r2SCAN run on Fe3Pd2Pt4Ni3 (P2/m) finished: mean density of states in a window of roughly ±0.4 eV centred on E_F = 0.669 states/eV per atom, degree of spin polarisation around E_F = -57.45 %, largest atomic spin magnetic moment = 3.414 μB
r2SCAN+D3(BJ) run on C5H6O2 (P21/c) finished: frequency of the lowest Γ-point optical mode (negative values denote imaginary frequencies) = 28.77 cm^-1
PBEsol run on AlNbO4 (P2/c) finished: VRH shear modulus G = 91.97 GPa, modulus of elasticity (Hill average) = 240.9 GPa, polycrystalline Poisson's ratio ν (Hill average) = 0.310, isotropic aggregate V_P = 8.102 km/s, polycrystalline transverse sound velocity = 4.254 km/s
r2SCAN run on aluminum orthoarsenate (Cmcm) finished: formation energy from the elements = -2.18 eV per atom [expt.: AlAsO4 (P3121): formation enthalpy -1431.1 kJ/mol, or -2.4721 eV/atom (298.15 K)]
r2SCAN+rVV10 run on Si7C6Ge (R3m), under 3 GPa pressure finished: (V − V_0)/V_0 = -5.118 %
OFR2 run on Ni2MoCrTi4 (P4/mmm) finished: volume per atom = 13.9 Å3/atom
HSE06 run on calcium metaniobate (C2/m) finished: computed minimum direct energy gap = 5.274 eV
PBEsol run on AgWBa2O6 (C2/m) finished: formation energy from the elements = -2.24 eV per atom
MACE-MPA-0 (machine-learned potential) run on AgCu2PTe4 (I-42m) (remark: without LO-TO splitting) finished: maximum zone-center phonon frequency (no LO-TO splitting) = 275 cm^-1
HSE06 run on Ge3Si2C (P3m1), +4.5% [11-20]/[0001] shear strain finished: mean density of states in a window of roughly ±0.2 eV centred on E_F = 0.064 states/eV per atom
revTPSS run on Ta2PdSi2 (P4/mbm) (remark: doubtful: it includes the strain energy of another functional's geometry) finished: formation energy from the elements = -0.58 eV per atom
PBEsol+DMFT run on copper(II) metasilicate (Pmma), (001)-plane biaxial strain: -2.4% (remark: not the ground state) finished: max. long-lived d moment (PM state) = 0.853 μB, largest instantaneous d-shell magnetic moment = 0.934 μB
r2SCAN-L run on WNb2TaSe8 (Imm2) finished: mean density of states in a window of roughly ±0.4 eV centred on E_F = 0.599 states/eV per atom
HSE12s run on TaCaN2 (I41/amd) finished: mean density of states in a window of roughly ±0.2 eV centred on E_F = 0.263 states/eV per atom
r2SCAN run on Al5Ga2P7 (R3m) finished: volume per atom = 20.4 Å3/atom
HSE06 run on Fe3Pt2Co3 (R-3m) finished: volume per atom = 13.3 Å3/atom
r2SCAN run on GaAl5As5Se (P1) finished: formation energy from the elements = -0.32 eV per atom
HSE06+D3 run on osmium tetraoxide (I-42m), under 1 GPa pressure finished: computed E_gap = 4.47 eV
HSE06 run on Ag4SiCSe6 (Pm) finished: computed minimum direct energy gap = 0.802 eV
PBEsol run on Ba2Ir3O8 (C2/m), +1.2% biaxial strain in the (001) plane finished: strain energy E_s = 1.874 meV per atom, mean biaxial stress (tension positive) = 1.875 GPa
rVV10 run on C34H30N4S2 (P-1) (remark: doubtful: the cell isn't fully relaxed) finished: volume per atom = 9.6 Å3/atom [expt.: volume 10.35 Å³/atom (293 K, diffraction)]
PBEsol run on InNb6Ti (Amm2), under 4.5 GPa pressure finished: volume per atom = 17.3 Å3/atom
BLYP run on LaCrC2 (Amm2), at 8 GPa finished: mean density of states in a window of roughly ±0.2 eV centred on E_F = 0.375 states/eV per atom, average band velocity magnitude at E_F = 2.322 10⁵ m/s, degree of spin polarisation around E_F = 0.31 %, largest atomic spin magnetic moment = 1.323 μB
r2SCAN+D3(BJ) run on magnesium indium selenide (P-42m) finished: structural energy difference relative to the R-3m form = 8.68 meV per atom
HSE06 run on Be2SnPbPAs3 (P1) finished: a-axis lattice constant = 5.582 Å, unit-cell parameter b = 5.583 Å, unit-cell edge length c = 6.861 Å, mass per unit volume = 5.683 g/cm3, mean nearest-neighbour distance = 2.312 Å
WC run on PdRh5 (P-3m1) finished: mean density of states in a window of roughly ±0.2 eV centred on E_F = 1.461 states/eV per atom
r2SCAN run on MnMoF5 (C2/c) finished: electron effective mass m* = 1.52 m₀
OFR2 run on Al3Ni4La2Si (P-4m2), cell parameters taken from La2Pd4Al3Si (remark: doubtful) finished: mean density of states in a window of roughly ±0.2 eV centred on E_F = 0.749 states/eV per atom
PBEsol run on Zn4HgTe5 (R3m) finished: computed E_gap = 0.42 eV
r2SCAN run on ZrYBa2O6 (C2/m), (010)-plane biaxial strain: +1.5% finished: volume per atom = 16.2 Å3/atom
PBEsol run on ZnCuNiY (R3m), under uniaxial strain of +1% in the [11-20] direction finished: mean density of states in a window of roughly ±0.2 eV centred on E_F = 0.559 states/eV per atom, average band velocity magnitude at E_F = 5.161 10⁵ m/s, strain energy E_s = 0.618 meV per atom, σ (uniaxial, tension positive) = 1.200 GPa
SOGGA11 run on Cu3V (Fm-3m) finished: mean density of states in a window of roughly ±0.2 eV centred on E_F = 0.647 states/eV per atom, average band velocity magnitude at E_F = 2.500 10⁵ m/s